We ran r2SCAN on the (114̄) facet of CdZnSb₂ (P2₁/m, No. 11) and found that its γ_surf is 0.34 J m⁻². We ran r2SCAN on ScMoO₂ (P3̄, No. 147) and found that its ΔEf is -2.62 eV per atom. When the (101̄) facet of copper(I) orthovanadate (C2/c, No. 15) is calculated with r2SCAN (remark: may be polar), the γ_surf is 0.64 J m⁻². We ran r2SCAN on BaMnTaN₃ (Pnma, No. 62) and found that its crystallographic density Dx is 7.77 g/cm^3, its decomposition energy (negative if stable) is 2 meV/atom and its energy of cohesion is 5.71 eV per atom. We ran r2SCAN+U on SrLaFeMoO₆ (P2₁, No. 4) and found that its G is 60 GPa and its Young's modulus is 159 GPa. When Cu₃Sn₂O₅ (C2/m, No. 12) is calculated with r2SCAN+rVV10, the ΔEf is -1.18 eV per atom. We ran r2SCAN+rVV10 on Cu₃SiTe (P1, No. 1) and found that its net magnetic moment μ is 0.00 Bohr magnetons per atom. We ran r2SCAN on Mn₂CoRh (Immm, No. 71) and found that its maximum atomic magnetic moment μ_max is 3.68 μB, its Js is 0.00 T, its absolute value of the spin polarization at EF is 0.00 % and its FM stabilisation energy against the most favourable competing order is -50 meV per magnetic atom. When Mn₂W₂O₉ (C2/c, No. 15) is calculated with r2SCAN, the V/N is 11.3 Å³ per atom. We ran r2SCAN+rVV10 on CoCu₂GeAs₃ (P1̄, No. 2) and found that its V/N is 15.7 Å³ per atom. When dibismuth triselenide (Fd3̄m, No. 227) is calculated with r2SCAN+D4, the bulk elastic modulus is 8 GPa. As measured, Bi2Se3 (rhombohedral tetradymite, R-3m) has a bulk modulus of 53 GPa (300 K, high-pressure powder XRD). When B20 manganese silicide (j: 1.09, double counting: fixed, bands: r2scan, kelvin: 600) is calculated with r2SCAN+DMFT at 600 K with J = 1.09 eV and a fixed double counting, the minimum of the magnetic-ion character at the VBM and at the CBM (DMFT, 0 if gapless or if the gap is set by a wide band) is 0.00 %. We ran r2SCAN on TiAg₇ (Fm3̄m, No. 225) and found that its crystallographic density Dx is 9.52 g/cm^3, its decomposition energy (negative if stable) is 133 meV/atom, its energy of cohesion is 2.98 eV per atom and its electronic DOS g(EF) is 0.44 per eV per atom. When the (11-24) surface of Li2NiMo3N6 (P6322) is calculated with r2SCAN, the γ_surf is 1.77 J m⁻². We ran r2SCAN on VCrMn₄Co₆B₆ (Amm2, No. 38) and found that its maximum atomic magnetic moment μ_max is 2.98 μB, its Js is 1.40 T, its absolute value of the spin polarization at EF is 49 % and its FM stabilisation energy against the most favourable competing order is 44 meV per magnetic atom. When In₂CrO₃ (P3̄, No. 147) is calculated with r2SCAN+U, the crystallographic density Dx is 6.41 g/cm^3, the decomposition energy (negative if stable) is 63 meV/atom and the electronic DOS g(EF) is 0.08 per eV per atom. When ZnHf₂O₅ (Cmcm, No. 63) is calculated with r2SCAN, the theoretical bandgap energy is 4.55 eV. We ran r2SCAN+rVV10 on ZnGeSb2 (Pna21) and found that its ΔEf is -0.01 eV per atom. We ran r2SCAN on Sc₂Ta₃Ir₅ (P2₁/m, No. 11) and found that its ΔEf is -0.78 eV per atom. We ran r2SCAN on Cu₂V₆O₁₅ (C2/m, No. 12) and found that its ΔEf is -2.29 eV per atom. When dilithium cuprate (C2/m, No. 12) is calculated with HSE06, the theoretical bandgap energy is 3.65 eV. When Ca₅VP₄ (Cm, No. 8) is calculated with r2SCAN, the V/N is 24.9 Å³ per atom. We ran r2SCAN on Ti₃CrCo₆Si₂ (P3m1, No. 156) and found that its crystallographic density Dx is 6.86 g/cm^3, its decomposition energy (negative if stable) is 111 meV/atom, its energy of cohesion is 5.02 eV per atom and its electronic DOS g(EF) is 0.65 per eV per atom. We ran PBEsol+DMFT at 600 K with a fixed double counting, paramagnetic on LaFe₂SiC (Cmcm, No. 63) (double counting: fixed, bands: pbesol, kelvin: 600) and found that its band gap of the paramagnetic state from DMFT is 0.0 eV, its DMFT mass enhancement is 1.90, its Sommerfeld coefficient γ per formula unit from DMFT is 35.0 mJ/(mol K²), its largest dynamically screened local magnetic moment along a single axis in the paramagnetic phase (DMFT) is 0.80 μB and its highest DMFT-calculated instantaneous local moment along the quantization axis is 1.94 μB.